First-principles data

We ran rev-vdW-DF2 on Ge$_4$SSe$_3$ (Pm, monoclinic) (-1% axial strain in the [001] direction) and found that its lattice parameter a is 4.390 Å, its b-axis length is 3.836 Å, its lattice constant c is 10.77 Å, its volumetric mass density is 5.122 g cm⁻³, its mean nearest-neighbour distance is 2.541 Å and its shortest Se–neighbor distance in the first coordination shell is 2.584 Å.
We ran mBJ on HAlO$_2$ (Cmc2$_1$, orthorhombic) ((010)-plane biaxial strain: -0.8%) and found that its m$_e$* is 0.47 mₑ.
When MgGeN$_2$ (R3m, rhombohedral) is calculated with DFT (r2SCAN), the calculated energy gap is 0.60 eV. Measurements on MgGeN2 (Pna21) find a band gap of 4.28 eV (film, optical transmittance).
We ran DFT (PBEsol) on Ba$_2$ZrTiO$_6$ (P4/mmm, tetragonal) (+1.6% axial strain in the [110] direction) and found that its average volume per atom is 13.7 A^3/atom.
We ran optB88-vdW on Nb$_3$W$_2$Si$_3$ (P6$_3$/mcm, hexagonal) and found that its electronic DOS in a window of about ±0.4 eV centered on the Fermi energy is 0.705 states/eV per atom.
When Ni$_4$Pt$_2$Si$_3$ (Amm2, orthorhombic) (-0.5% axial strain in the [010] direction) is calculated with DFT (PBEsol), the electronic DOS in a window of about ±0.2 eV centered on the Fermi energy is 0.242 states/eV per atom.
When NaW2S4 (P2/m) is calculated with DFT (PBE), the electronic DOS in a window of about ±0.2 eV centered on the Fermi energy is 0.615 states/eV per atom.
When InBi (F-43m) (-0.8% biaxial strain in the (110) plane) is calculated with DFT (LDA) (remark: doubtful), the electronic DOS in a window of about ±0.2 eV centered on the Fermi energy is 0.138 states/eV per atom.
We ran GW (G₀W₀@PBE) on In$_3$GaSe$_3$S (P3m1, trigonal) and found that its calculated energy gap is 1.02 eV.
When SiO$_2$ (P6$_3$22, hexagonal) ((11$\bar{2}$0)-plane biaxial strain: -0.75%) is calculated with DFT (PBE), the strain perpendicular to the (11$\bar{2}$0) plane is 0.166 %.
We ran DFT (PBE) on CrMnS$_4$ (Cmmm, orthorhombic) (remark: not the ground state) and found that its lattice parameter a is 7.731 Å, its b-axis length is 7.803 Å, its lattice constant c is 3.470 Å, its volumetric mass density is 3.731 g cm⁻³ and its mean nearest-neighbour distance is 2.305 Å.
When PtTe2 (P-3m1) is calculated with PBE+D3(BJ) (remark: doubtful), the avg. Fermi velocity v$_F$ is 5.708 10⁵ m/s.
When a two-dimensional crystal of CoCl$_2$ (uniaxial strain of +2% in the sheet plane, transverse to the shortest primitive vector) is calculated with HSEsol, the total magnetic moment per atom is 1.00 μB/atom.
When CsAg$_4$Se$_3$ (P4/mmm, tetragonal) is calculated with RPBE, the Fermi-level density of states is 0.384 states/eV per atom.
We ran DFT (PBEsol) on B2NP (R3m) (+1.6% uniaxial strain along [0001]) and found that its lattice parameter a is 2.886 Å, its lattice constant c is 14.64 Å, its volumetric mass density is 3.140 g cm⁻³, its mean nearest-neighbour distance is 1.692 Å, its shortest B–neighbor distance in the first coordination shell is 1.590 Å and its longest B–neighbour distance in the first coordination sphere is 1.992 Å.
We ran DFT (LDA) on HfTiAg (I4mm, tetragonal) ((100)-plane biaxial strain: +0.5%) and found that its electronic DOS in a window of about ±0.2 eV centered on the Fermi energy is 0.534 states/eV per atom and its avg. Fermi velocity v$_F$ is 3.937 10⁵ m/s.
When CsSb$_4$F$_{13}$ (I$\bar{4}$, tetragonal) is calculated with DFT (PBE) (remark: doubtful: it includes the strain energy of another functional's geometry), the E$_f$ is -2.43 eV/atom.
When Pb$_2$HfTiO$_6$ (Pmm2, orthorhombic) (-1% axial strain in the [010] direction) is calculated with DFT (PBEsol), the longest Ti–neighbour distance in the first coordination sphere is 2.037 Å and the ⟨ε$_⊥$⟩ is 0.352 %.
We ran DFT (PBE) on Fe$_3$Co$_2$Mn (Cmmm, orthorhombic) and found that its total magnetic moment per atom is 2.17 μB/atom.
When a two-dimensional crystal of InGaS$_2$ is calculated with DFT (PBE), the mean nearest-neighbour distance is 2.463 Å, the thickness excluding van der Waals radii is 4.947 Å, the lattice parameter a is 3.768 Å and the average distance from the S site to its 3 nearest neighbors is 2.463 Å.
We ran DFT (PBEsol) on In$_3$ScN$_4$ (P3m1, trigonal) and found that its average volume per atom is 15.1 A^3/atom.
We ran PET-OMat-S (machine-learned potential) on IrPtGeSi (Pm, monoclinic) ((010)-plane biaxial strain: -0.5%) and found that its average volume per atom is 15.6 A^3/atom.
When sulvanite-type Cu3TaSe4 (P-43m) (-1% uniaxial strain along [111]) is calculated with PET-OMat-S (machine-learned potential), the elastic strain energy is 0.283 meV per atom and the uniaxial stress (tension positive) is -0.392 GPa.
We ran DFT (PBEsol) on Al2GaInSb4 (#25) (remark: without LO-TO splitting) and found that its highest Γ-point phonon frequency is 315 1/cm.
When HfSSe (P2/m) (-0.5% uniaxial strain along [001]) is calculated with HSE06@PBE, the calculated smallest direct gap is 1.470 eV.
When Sc2InGaAl2N6 (C2) (at 8 GPa) is calculated with vdW-DF, the calculated smallest direct gap is 2.203 eV.
When SnWO$_5$ (Pmc2$_1$, orthorhombic) (+2% axial strain in the [001] direction) is calculated with DFT (PBEsol), the static dielectric constant κ is 8.5.
When Ti$_2$CdPb (P4/mmm, tetragonal) is calculated with PET-OMAD-S (machine-learned potential), the E − E(Pmmm ordering) is -26.85 meV per atom.
We ran PBEsol+D3(BJ) on a two-dimensional crystal of GeS (biaxially strained in plane by -0.5%) (remark: doubtful: it relaxed to a cell whose proportions differ from the given one's by over 8%) and found that its elastic strain energy is 0.588 meV per atom and its avg. in-plane σ$_{2D}$ (tension > 0) is -0.442 N/m.
We ran DFT (PBE) on AgAsS (Pnma) and found that its volumetric mass density is 4.915 g cm⁻³, its mean nearest-neighbour distance is 2.353 Å, its lattice parameter a is 12.05 Å, its b-axis length is 3.983 Å, its lattice constant c is 6.049 Å and its average distance from the Ag site to its 4 nearest neighbors is 2.574 Å.
When Ru$_3$PtPdNi (Pmm2, orthorhombic) is calculated with PET-OMat-S (machine-learned potential) (remark: without LO-TO splitting), the highest Γ-point phonon frequency is 211 1/cm.
We ran MACE-MPA-0 (machine-learned potential) on CuInOS (Pmm2, orthorhombic) and found that its G$_H$ is 18.33 GPa, its E$_{Hill}$ is 50.24 GPa, its Poisson's ratio (Hill) is 0.370, its polycrystalline P-wave velocity is 4.099 km s⁻¹, its v$_t$ (polycrystal) is 1.862 km s⁻¹ and its Debye temperature from elastic constants is 239.5 K.